Simulation summary

| formula | symmetry | system | method | remark | result | observed |
|---|---|---|---|---|---|---|
| La5BiTe4 | No. 139 | - | PBEsol+SOC | - | maximum phonon energy 19 meV | - |
| NiCrO(PO4) | No. 15 | - | r2SCAN+U | - | phonon contribution to the Helmholtz free energy (T = 50 K) 89 meV atom⁻¹; phonon contribution to the Helmholtz free energy (T = 100 K) 88 meV atom⁻¹; phonon contribution to the Helmholtz free energy (T = 200 K) 82 meV atom⁻¹; phonon contribution to the Helmholtz free energy (T = 298 K) 70 meV atom⁻¹; phonon contribution to the Helmholtz free energy (T = 600 K) 1 meV atom⁻¹; phonon contribution to the Helmholtz free energy (T = 1000 K) -143 meV atom⁻¹ | - |
| Ag2HgSnS4 | No. 31 | holes | r2SCAN+SOC | The undoped crystal's own electrons and holes change the coefficient by 10 μV/K or more up to 10¹⁹ per cm³ at 600 K and up to 10¹⁹ at 900 K, and the second set's often at heavier doping and lower temperature too. Those values, of which some even have their sign reversed, hang on the gap, and on giving electrons and holes the same relaxation time. r2SCAN usually makes a gap too narrow. HSE06 gives these bands a gap of 1.04 eV | largest ratio of power factor to scattering time at 300 K 7.8 ×10¹⁰ W/(m K² s); largest ratio of power factor to scattering time at 600 K 25 ×10¹⁰ W/(m K² s); largest ratio of power factor to scattering time at 900 K 40 ×10¹⁰ W/(m K² s) | - |
| BaSrSi | No. 62 | - | DFT-r2SCAN | - | root-mean-square displacement of Ba along one axis at 298 K 0.134 Å; root-mean-square displacement of Sr along one axis at 298 K 0.147 Å; root-mean-square displacement of Si along one axis at 298 K 0.134 Å | - |
| Na2PdO3 | No. 12 | - | DFT-r2SCAN | - | ω_max 598 cm-1; highest LO phonon frequency at Γ 598 cm-1; centroid of the phonon DOS 341 cm-1; Debye temperature from the mean phonon frequency 655 K; maximum phonon gap width Δω_max 50 cm-1; energy of zero-point lattice vibrations 63.5 meV atom⁻¹ | - |
| NaYSiS4 | No. 4 | at 300 K | DFT-r2SCAN | - | a-axis lattice thermal conductivity 1.0 W/mK; lattice thermal conductivity along [010] 0.82 W/mK; c-axis phonon thermal conductivity kph 0.47 W/mK | - |
| Cd2Zn2Te3Se | No. 5 | - | HSE06+SOC | - | thermoelectric power of the undoped crystal at 900 K -565 μV K⁻¹ | - |
| CsIn5S8 | No. 12 | - | DFT-r2SCAN | - | maximum polar-mode LO frequency ωLO 349 cm-1 | - |
| aluminum orthotantalate (AlTaO4) | No. 12 | at 300 K | DFT-r2SCAN | - | a-axis lattice thermal conductivity 15 W/mK; lattice thermal conductivity along [010] 23 W/mK; c-axis phonon thermal conductivity kph 15 W/mK | thermal conductivity = 3.9 W/(m K) (polycrystal, 94.5% dense, 298 K, laser flash with DSC heat capacity) |
| MgGaAlTe2Se2 | No. 5 | - | r2SCAN+rVV10 | - | average self-force constant of Mg 83 N/m; average self-force constant of Ga 141 N/m; average self-force constant of Al 157 N/m; average self-force constant of Te 116 N/m; average self-force constant of Se 120 N/m | - |
| Bi3InO7 | No. 20 | - | HSE06+SOC | - | 300 K conductivity-to-relaxation-time ratio (undoped) 0.0042 ×10¹⁸ per Ω m s; 600 K conductivity-to-relaxation-time ratio (undoped) 0.48 ×10¹⁸ per Ω m s; 900 K conductivity-to-relaxation-time ratio (undoped) 2.5 ×10¹⁸ per Ω m s | - |
| Li2PdO2 | No. 71 | at 300 K | DFT-r2SCAN | - | cubic-to-harmonic force ratio in percent at classical thermal displacements 19; four-phonon scattering as a percentage of all scattering of heat-carrying phonons 8; 100 × κC/(κP + κC) 1 | - |
| grossite (monocalcium dialuminate) | - | electrons | r2SCAN+SOC | - | thermopower S with 1e+18 carriers/cm³ at 900 K -536 μV K⁻¹; thermopower S with 1e+19 carriers/cm³ at 900 K -340 μV K⁻¹; thermopower S with 1e+20 carriers/cm³ at 900 K -158 μV K⁻¹ | - |
| Nb4VO12 | No. 1 | - | r2SCAN+U | - | minimum V–O interatomic distance 1.77 Å; minimum Nb–O interatomic distance 1.80 Å | - |
| Li(NH3)B3H8 | No. 9 | electrons | HSE06+SOC | - | thermopower S with 1e+18 carriers/cm³ at 300 K -571 μV K⁻¹; thermopower S with 1e+19 carriers/cm³ at 300 K -375 μV K⁻¹; thermopower S with 1e+20 carriers/cm³ at 300 K -193 μV K⁻¹; thermopower S with 1e+21 carriers/cm³ at 300 K -73 μV K⁻¹ | - |
| Ti2Nb3Ru | P63/mmc | - | DFT-r2SCAN | - | electrical resistivity at 300 K 47.0 μΩ-cm | - |